r2SCAN meta-GGA predicts that ZrGeSi2O8 in P3m1 has a mean electron mass of 0.71 m_e.
GGA-PBEsol gives Fe2CoPtNi8 intermetallic in Amm2 ([001] axis strained uniaxially by -2.4%) a volume of 11 Å³/atom.
GGA-PBEsol gives TiGe2O6 in C2 a shortest distance from Ge to its first shell of neighbours of 1.740 Å and a longest distance from Ge to its first shell of neighbours of 1.761 Å.
r2SCAN meta-GGA predicts that the indium gallium phosphide InGa2P3 in Cm ([100] axis strained uniaxially by +0.75%) has a computed band gap of 1.5 eV.
GGA-PBEsol predicts that antifluorite Rb2S (remark: without LO-TO splitting) has a top optical phonon of 159 cm-1.
GLLB-SC predicts that the strontium titanium oxide SrTiO3 in Amm2 (constrained to the BaTiO3 lattice) has a computed band gap of 4.5 eV. In the lab, unstrained SrTiO3 (Pm-3m) shows a band gap of 3.2 eV (bulk).
rSCAN gives ordered Sn0.2Ge0.8Se in R3m (remark: doubtful: it relaxed to a cell whose proportions differ from the given one's by over 8%) a volume of 25 Å³/atom.
GGA-PBEsol gives SiO2 in Cmcm ((100) in-plane biaxial strain of +1%) a mean electron mass of 0.61 m_e. Measurements on SiO2 (amorphous) find an electron mass of 0.5 m_e (film, tunnelling effective mass, thermally grown thin oxide, Fowler-Nordheim tunnelling).
r2SCAN meta-GGA predicts that δ-Ni2Si has a density of states within about 0.4 eV of the Fermi level of 0.397 states/eV per atom.
GGA-PBEsol gives Zn2GeHfO6 in R3 a computed smallest direct gap of 2.944 eV.
MACE-MPA-0 (machine-learned potential) predicts that Cd2Bi intermetallic in Fmmm (remark: doubtful: it relaxed to a cell whose proportions differ from the given one's by over 8%) has an energy of formation of 0.1 eV/atom.
GGA-PBE predicts that PbSiGeC in R3m has a density of states at the Fermi level of 0.084 states/eV per atom.
PBE+D3(BJ) predicts that ordered W0.25Mo0.75S2 in Imm2 has a hole mass (harmonic mean over directions) of 0.696 m_e.
r2SCAN+D3(BJ) predicts that rutile MgF2 in P42/mnm ((001) in-plane biaxial strain of -1.2%) has a static permittivity of 5. As measured, unstrained MgF2 (P42/mnm) has a static permittivity of 5 (bulk value).
GGA-PBEsol gives CuAu-ordered GaAs0.5P0.5 a density of 4.775 g/cm³, a mean distance to the nearest neighbour of 2.388 Å, a lattice constant a of 3.923 Å, a lattice constant c of 5.545 Å and a mean distance from the P site to its 4 nearest neighbours of 2.373 Å.
GGA-PBEsol predicts that the cesium potassium manganese fluoride CsKMnF4 in I4mm has a volume of 18 Å³/atom.
rVV10 gives GeBiGa3Te7 in P3m1 (on the lattice of GeBiSb3Te7) a mean distance to the nearest neighbour of 2.978 Å and a mean distance from the Ga site to its 6 nearest neighbours of 3.036 Å.
PBE+D4 predicts that a 2D slab of ordered As2S1.5Se1.5 (+2% equibiaxial in-plane strain) (remark: doubtful) has an ionization energy of 5.4 eV.
GGA-PBEsol predicts that the lead bismuth niobium oxide Pb2BiNbO6 in P4/mmm has an energy of formation of -1.5 eV/atom.
GGA-PBE gives zinc-blende CdS in F-43m an energy of formation of -0.6 eV/atom. As measured, it has a formation enthalpy of -148 kJ/mol (give or take 0.022, at 298 K, by oxide melt solution calorimetry).
DFT-LDA gives NbWS2Te2 in P-6m2 a density of states within about 0.2 eV of the Fermi level of 0.655 states/eV per atom.
GGA-PBEsol predicts that Ag2NiSn intermetallic in P4/nmm ((110) in-plane biaxial strain of +3%) has a volume of 17 Å³/atom.
WC predicts that the palladium nickel silicide PdNiSi4 in R-3m has a density of states within about 0.2 eV of the Fermi level of 0.337 states/eV per atom.
MACE-MPA-0+D3(BJ) (machine-learned potential) predicts that ordered CdS0.5Se0.5 in P3m1 has a lowest optical phonon at the zone centre (negative if imaginary) of 33.19 cm⁻¹.